First-principles data

## wurtzite cadmium monosulfide, (11-20) surface plane, film thickness 6.3 Å
PBE results
ionization energy: 6.08 eV
expt.: CdS (P63mc): ionisation energy 7.21 eV

## In3PAs2 (space group Imm2), (010) surface plane, film thickness 19.0 Å
WC results
ionization energy: 4.75 eV

## MoSeTe (space group P3m1), 2D slab, number of layers: 1
SCAN results
remark: doubtful
ionization energy: 5.67 eV

## Bi2Sb2SeTe5 (space group C2/m), 2D slab, number of layers: 2
PBE+D3(BJ) results
ionization energy: 4.87 eV

## hafnium zirconium sulfide (HfZrS4) (space group I-4m2), (100) surface plane, film thickness 10.1 Å
PBE results
ionization energy: 6.13 eV

## Zn2Mg2S3Se (space group P3m1), (11-20) surface plane, film thickness 5.9 Å
r2SCANh results
ionization energy: 6.52 eV

## indium gallium aluminum antimonide (InGaAl2Sb4) (space group Cm), (010) surface plane, film thickness 8.8 Å
PBEsol results
ionization energy: 4.74 eV

## copper indium gallium oxide (Cu2InGaO4) (space group P-3m1), (11-20) surface plane, film thickness 8.0 Å
revPBE+D3(BJ) results
ionization energy: 4.51 eV

## Ga3TlGe4Te4 (space group Cm), 2D slab, number of layers: 2
PBEsol+D3 results
remark: doubtful
ionization energy: 4.38 eV

## Nb2AsP (space group Imm2), (010) surface plane, film thickness 3.4 Å
PBEsol results
ionization energy: 4.92 eV

## indium gallium sulfide (InGaS2) (space group R3m), 2D slab, number of layers: 4
r2SCAN+D3(BJ) results
remark: doubtful
ionization energy: 5.14 eV

## elemental antimony (Sb), (11-20) slab, thickness ~11 Å, As replacing the outermost Sb atoms
HSEsol results
remark: doubtful: the step to a band edge, which was taken from another method's bands, may not hold here
ionization energy: 5.01 eV

## CdZnS2 (space group R3m), (11-20) surface, 7.9 Å film
HSE06@PBE results
ionization energy: 6.78 eV

## palladium diselenide (PdSe2) (space group Pa-3), (111) surface plane, film thickness 3.6 Å
PBEsol results
ionization energy: 5.34 eV

## Al5P2As3 (space group Cm), (010) surface, 7.9 Å film
HSE03 results
ionization energy: 5.89 eV

## 3R-WS2 (space group R3m), sheet, 2 layers
PBE+D3(BJ) results
remark: doubtful
ionization energy: 5.19 eV
expt.: WS2 (R3m): ionisation energy 5.74 eV (film, 1 layer)

## stishovite (SiO2) (space group P42/mnm), (001) surface, 8.1 Å film
r2SCAN results
ionization energy: 7.20 eV
expt.: SiO2 (amorphous): ionisation energy 9.4 eV

## lanthanum aluminum hydride (LaAlH6) (space group R-3m), (11-20) surface plane, film thickness 6.4 Å
PBEsol results
ionization energy: 5.30 eV

## wurtzite indium monoantimonide, (11-20) surface plane, film thickness 9.2 Å
rev-vdW-DF2 results
ionization energy: 4.92 eV
expt.: InSb (F-43m): ionisation energy 4.77 eV

## 4H-stannic sulfide, 2D slab, number of layers: 4
r2SCAN+rVV10 results
ionization energy: 6.93 eV
expt.: SnS2 (P-3m1): ionisation energy 6.54 eV

## hydrophilite (calcium dichloride), (010) surface plane, film thickness 16.2 Å
HSE06@PBE results
ionization energy: 8.82 eV

## Zn5SSe2Te2 (space group R3m), (11-20) surface plane, film thickness 6.2 Å
PBE results
ionization energy: 5.54 eV

## WSSe (space group R3m), 2D slab, number of layers: 4
PBEsol results
remark: doubtful
ionization energy: 5.65 eV

## niobium vanadium oxide (NbVO5) (space group Cm), (010) surface plane, film thickness 9.3 Å
RPBE results
ionization energy: 6.52 eV

## magnesium zinc oxide (Mg4ZnO5), (100) slab, parent-cubic {211} orientation, thickness of about 13 Å, with replacement of the outermost magnesium by tin
PBEsol results
ionization energy: 5.20 eV

## orthorhombic ZnGeN2 (space group Pna21), (100) surface, 13.6 Å film
PBEsol results
ionization energy: 5.55 eV

## BiSbSe2Te (space group C2/m), 2D slab, number of layers: 1
PBE+D3(BJ) results
ionization energy: 5.59 eV

## tin zinc oxide (Sn5ZnO6) (space group Pm), 2D slab, number of layers: 1
r2SCAN results
remark: doubtful
ionization energy: 5.40 eV

## zinc-blende boron monoarsenide, (110) surface plane, film thickness 11.8 Å
r2SCAN+D3(BJ) results
ionization energy: 5.33 eV

## ilmenite-type MgGeO3 (space group R-3), (0001) surface, 4.6 Å film
r2SCAN results
ionization energy: 5.14 eV

## MgCdTe2 (space group I-42d), (110) surface, 6.9 Å film
optB88-vdW results
ionization energy: 5.60 eV

## Mo2Te3S (space group Cm), 2D slab, number of layers: 2
LDA results
remark: doubtful
ionization energy: 4.51 eV